DFT results

optB88-vdW predicts that trigonal Cs3Bi2I6Cl3 in P-3m1 has a length of lattice vector a of 8.264 Å and a unit-cell parameter c of 9.997 Å. Experiment gives it a = 8.244, c = 10.034 Å (trigonal layered <111> halide perovskite, 300 K, synchrotron powder XRD refinement).
PBEsol gives half-Heusler LuPtBi a length of lattice vector a of 6.580 Å. Experiment gives it a = 6.586 Å (295 K, powder X-ray diffraction refinement).
r²SCAN+D4 gives orthorhombic Ca10Ge16B6O51 in Pba2 a length of lattice vector a of 15.078 Å, a unit-cell parameter b of 26.310 Å and a unit-cell parameter c of 4.709 Å.
HSE06 gives orthorhombic EuCdGeS4 in Ama2 a length of lattice vector a of 10.396 Å, a unit-cell parameter b of 10.285 Å and a unit-cell parameter c of 6.464 Å.
HSE06+D3 predicts that orthorhombic SmBiW2O9 in Pnma has a length of lattice vector a of 32.217 Å, a unit-cell parameter b of 5.623 Å and a unit-cell parameter c of 3.964 Å. Measurements on it find a = 32.38, b = 5.664, c = 3.996 Å (293 K, diffraction, on the paper's own axes).
B3LYP gives Na2ZnGe2Se6 in I4/mcm a length of lattice vector a of 8.130 Å and a unit-cell parameter c of 19.370 Å. In the lab, it shows a = 7.757, c = 18.734 Å (293 K, diffraction).
r²SCANh predicts that FeSi-type MnSi has a length of lattice vector a of 4.587 Å. Experimentally, it has a = 4.56 Å (cubic).
PBE predicts that diaspore (AlO(OH)) has a length of lattice vector a of 9.518 Å, a unit-cell parameter b of 2.873 Å and a unit-cell parameter c of 4.440 Å. When it is measured, a = 9.425 Å (Pbnm b is Pnma a, on the paper's own axes).
PBEsol gives rhombohedral MnPSe3 in R-3 a length of lattice vector a of 6.273 Å and a unit-cell parameter c of 20.093 Å. Experimentally, it has a = 6.387, c = 19.996 Å (rhombohedral layered van der Waals, hexagonal setting, diffraction).
vdW-DF-cx predicts that tetragonal PbWO4 has a length of lattice vector a of 5.466 Å and a unit-cell parameter c of 11.991 Å. In experiments on it, a = 5.44, c = 12.01 Å (tetragonal).
PBEsol gives Ni2MnIn in Fm-3m a length of lattice vector a of 5.957 Å. Experiment gives Ni2MnIn (Fm-3m) a = 6.07 Å (Cu2MnAl type).
HSE06 gives rhombohedral AgTaO3 in R3c a length of lattice vector a of 5.532 Å and a unit-cell parameter c of 13.760 Å. Experimentally, it has a = 5.528, c = 13.716 Å (trigonal).